compound & symmetry & case & theory & remark & result & measured \\
\hline
Pt4AgTi3Cu2 & Pmmm & - & BLYP & doubtful: it includes the strain energy of another functional's geometry & ΔE$_{mix}$ vs. Pmmm Pt$_{4}$AgCu$_{5}$ and Pmmm Pt$_{4}$AgTi$_{5}$ -101.7 meV per atom & - \\
Tl$_{2}$BaSn$_{2}$Te$_{4}$ & C2/m, monoclinic & uniaxial strain ∥ [010]: -1.5% & GGA-PBEsol & - & mean atomic volume 34.3 Å³/atom & - \\
ZrTa$_{3}$Ge$_{2}$ & Fmm2, orthorhombic & - & PET-OMat-S (machine-learned potential) & without LO-TO splitting & highest Γ-point phonon frequency 292 cm-1 & - \\
Ti$_{2}$NbAl$_{9}$ & Fmmm, orthorhombic & - & GGA-PBEsol & - & lowest optical-branch frequency at the BZ center (negative for an imaginary mode) 124.5 cm-1; λ 0.143; electron mean free path at room temperature 15.18 nm & - \\
HfNi$_{5}$ & Cmmm, orthorhombic & - & r²SCAN & - & E$_{form}$ -0.25 eV atom⁻¹ & - \\
CrAg$_{3}$Te$_{4}$ & P-43m, cubic & - & HSE & - & magnetic moment per atom 0.13 μ_B/atom & - \\
TiNbCuAl$_{5}$ & P4/mmm, tetragonal & - & r2SCAN+rVV10 & - & E$_{form}$ -0.29 eV atom⁻¹ & - \\
ScI$_{3}$ & R-3, rhombohedral & biaxial ε$_{∥}$ = +1.5%, (0001) plane & HSE06+D3 & - & computed E$_{g}$ 3.31 eV & - \\
CoNi$_{2}$Cu & P4/mmm, tetragonal & - & GGA-PBEsol & - & magnetic moment per atom 0.67 μ_B/atom & - \\
LuCu$_{2}$ & Fd-3m, cubic & - & rMS-RPBEl & - & mean atomic volume 16.0 Å³/atom & - \\
TiAg$_{2}$Au & Fmmm, orthorhombic & - & EAM (force field) & - & highest Γ-point phonon frequency of the simulation cell 219.2 cm-1 & - \\
Cu2CdGeSeTe3 & Cm & -1.5% biaxial strain in the (001) plane & MACE-MPA-0 (machine-learned potential) & - & lowest optical-branch frequency at the BZ center (negative for an imaginary mode) 44.98 cm-1 & - \\
LaMnPb & P4/nmm, tetragonal & - & TM & not the ground state & density of electronic states g(E) within roughly 0.2 eV on either side of the Fermi level 0.792 states/eV per atom; spin polarization near E$_{F}$ -29.61 %; largest atomic spin magnetic moment 3.730 Bohr magnetons & - \\
cubic CdO$_{2}$ & Pa-3, cubic & biaxial ε$_{∥}$ = -1.2%, (110) plane & r2SCANh+SOC & - & mean atomic volume 12.3 Å³/atom & - \\
GaAl$_{2}$N$_{3}$ & C222, orthorhombic & - & HSE & - & computed E$_{g}$ 4.56 eV & GaAl2N3 (alloy, P63mc): band gap 4.87 eV (film, optical transmittance and reflectance) \\
BeLi$_{2}$SnS$_{4}$ & I-4, tetragonal & - & r²SCAN & - & hole conductivity effective mass (directional harmonic mean) 0.672 mₑ & - \\
Si$_{2}$SSe$_{3}$ & Cm, monoclinic & - & HSE06+D3 & - & computed E$_{g}$ 3.21 eV & - \\
Zr$_{6}$PdIn & Pm-3, cubic & - & SCAN+rVV10 & - & density of electronic states g(E) within roughly 0.2 eV on either side of the Fermi level 1.081 states/eV per atom & - \\
Sr3MgO & Pm-3m & - & HSE & - & mean atomic volume 30.0 Å³/atom & - \\
RuIn$_{3}$ & P4$_{2}$/mnm, tetragonal & - & PET-MAD-S 1.6 (machine-learned potential) & without LO-TO splitting & highest Γ-point phonon frequency 242 cm-1 & - \\
Zr$_{3}$CuGa$_{5}$ & P-62m, hexagonal & - & r²SCAN & - & bulk resistivity at room temperature 115.3 μΩ cm & - \\
TiZn5Sb & P4/mmm & - & r²SCAN & - & mean atomic volume 17.2 Å³/atom & - \\
V$_{2}$CoC & R3m, rhombohedral & cell parameters taken from V$_{2}$IrC & r²SCAN & doubtful & lowest optical-branch frequency at the BZ center (negative for an imaginary mode) 77.38 cm-1 & - \\
InGa$_{3}$As$_{2}$Sb$_{2}$ & R3m, rhombohedral & - & r²SCAN & without LO-TO splitting & highest Γ-point phonon frequency 254 cm-1 & - \\
W3N2 & R-3m & - & GGA-PBEsol & - & mean atomic volume 11.2 Å³/atom & - \\
LiAlSnPbO$_{6}$ & R3, rhombohedral & - & GGA-PBEsol & - & elastic tensor component C$_{44}$ 65.44 GPa; highest Γ-point phonon frequency of the simulation cell 634.5 cm-1; ΔE$_{mix}$ vs. R3 LiAlPb$_{2}$O$_{6}$ and R3 LiAlSn$_{2}$O$_{6}$ -2.890 meV per atom; isotropic Poisson ratio (VRH) 0.237; isotropic aggregate V$_{P}$ 5.577 km/s; S-wave velocity of the polycrystalline material 3.273 km/s & - \\
Mn$_{2}$FeGe & P4/mmm, tetragonal & - & GGA-PBEsol & - & E$_{form}$ -0.12 eV atom⁻¹ & - \\
RhPt$_{5}$ & Cmmm, orthorhombic & biaxial ε$_{∥}$ = +1.5%, (010) plane & r²SCAN & - & mean atomic volume 15.2 Å³/atom & - \\
Na$_{4}$ZnAs$_{2}$ & R-3m, rhombohedral & - & HSE & - & lowest optical-branch frequency at the BZ center (negative for an imaginary mode) 38.37 cm-1 & - \\
CdZn$_{2}$SSe$_{2}$ & Cm, monoclinic & +3% axial strain along [100] at fixed cross-section & Stillinger-Weber (force field) & - & strain energy 7.842 meV per atom; axial stress under uniaxial loading (tensile positive) 3.541 GPa & - \\
CaAg$_{2}$Ga$_{3}$ & P6/mmm, hexagonal & - & GGA-PBEsol & - & E$_{form}$ -0.30 eV atom⁻¹ & - \\
Ca$_{2}$AuGa & Fm-3m, cubic & - & HSE & - & lowest optical-branch frequency at the BZ center (negative for an imaginary mode) 60.68 cm-1 & - \\